1. willemite-type zinc germanate: r2SCAN computed bandgap 2.73 eV; vs observed: band gap 4.6 eV (willemite)
2. Nb3MnBa4O12 in Im-3m: r2SCAN computed bandgap 0.00 eV
3. InBiS3 in Pnma: r2SCAN computed bandgap 1.83 eV; vs observed: InBiS3 (Pnma): band gap 1.3 eV (film, 500 nm, optical absorption)
4. In4Se3S in P6_3mc: HSE06 computed bandgap 1.28 eV